{"compound": "BiSbSe2Te", "space_group": "R3m, no. 160", "method": "LDA", "second-order elastic constant C33 [GPa]": 55.43, "second-order elastic constant C44 [GPa]": 33.90, "Poisson's ratio νH in the Hill approximation": 0.246}
{"compound": "MgN2", "space_group": "I4/mmm", "method": "GGA-PBEsol", "volume [Å3/atom]": 9.7}
{"compound": "MnRuAs", "space_group": "P-62m, no. 189", "system": "biaxially strained by -1.5% in the (0001) plane", "method": "LAK", "volume [Å3/atom]": 15.1, "experimental value": "unstrained MnRuAs (P-62m): volume = 14.76 Å³/atom (diffraction)"}
{"compound": "YLuCl6", "system": "sheet, +3% biaxial strain in its plane", "method": "HSE06@PBE", "calculated minimum direct band gap [eV]": 6.967}